Computed values

crystal; symmetry; system; method; remark; result; expt.
HfTa3C4; Pm-3m; at 2.5 GPa; PBE; without LO-TO splitting; top optical phonon 664 cm-1; -
HgZn5Se3Te3; P3m1; -; Stillinger-Weber (force field); without LO-TO splitting; top optical phonon 318 cm-1; -
cubic SnSi₂; Fm3̄m; -; GFN1-xTB (tight binding); -; energy relative to the P3m1 structure 654.6 meV/atom; -
WMoAl10; P312; +2% biaxial strain in the (10-10) plane, other dimensions held; PBE; -; "density of states within about 0.4 eV of the Fermi level 0.205 states/eV per atom; energy relative to the unstrained cell 11.35 meV/atom; mean in-plane stress, positive in tension 5.670 GPa"; -
triclinic Cd₃ZnO₄; P1; -; MACE-MPA-0 (machine-learned potential); doubtful: the cells may differ in a second way, such as a distortion that only some of them made, so their differences needn't come from the stated change; volume 13.1 Å³/atom; -
trigonal TaSiCSn; P3m1; at 20 GPa; PBEsol; -; volume 14.6 Å³/atom; -
orthorhombic Fe₄Co₃Pt; Cmmm; -; PW91; -; calculated band gap 0.00 eV; -
zinc-blende ZnS; F-43m; -; r2SCAN; -; volume 19.6 Å³/atom; volume 19.78 Å³/atom (diffraction)
tellurium-I; -; -; r²SCAN+D3(BJ); -; volume 34.0 Å³/atom; volume 33.94 Å³/atom (diffraction)
cubic Mg₇Ta; Fm3̄m; +1% uniaxial strain along [001]; PBE; -; calculated band gap 0.00 eV; -
GaAlNP; P3m1; +2% uniaxial strain along [0001]; PBEsol; -; mean transverse strain -0.395 %; -
BN; P-6m2; -; rev-vdW-DF2; -; "density 3.488 g/cm³; mean distance to the nearest neighbour 1.812 Å; lattice constant a 2.472 Å; lattice constant c 2.232 Å; shortest distance from B to another atom 1.812 Å"; BN (cubic, F-43m): density 3.5 g/cm³ (approximate)